Experimentally, WO2 (P21/c) has a work function of 4.95 eV.
Task: estimate the r2SCAN result for rutile-type tungsten dioxide(110) (10.5 Å thick film).
Answer: work function 4.91 eV

In the lab, TaS2 (P63/mmc) shows a work function of 5.6 eV.
Task: estimate the r2SCAN result for a two-dimensional crystal of 2H-tantalum disulfide (4 ML).
Answer: work function 6.10 eV

Q: What does PBEsol give for Al1 Co2 Cu2(110) (space group Imm2) (4.1 Å thick film)?
A: The work function is 4.83 eV.

Q: What does PBEsol give for the (110) surface of B2 CoFe (space group Pm-3m) (9.9 Å film)?
A: The work function is 5.01 eV.

Task: estimate the r2SCAN result for Sb_Sn in a sheet of Se4 Sn1 Ti1 (dopant: Sb, 16.7%).
Answer: work function 5.88 eV

Q: What does PBEsol give for In1 N2 Sc1(110) (space group P4/mmm) (6.8 Å thick film)?
A: The work function is 4.00 eV.

Task: estimate the PBE result for Sn2 W1(0001) (space group P6₂22) (7.5 Å thick film).
Answer: work function 4.28 eV

Q: What does PBEsol give for N1 Re3(11-20) (space group P-6m2) (4.2 Å thick film)?
A: The work function is 4.61 eV.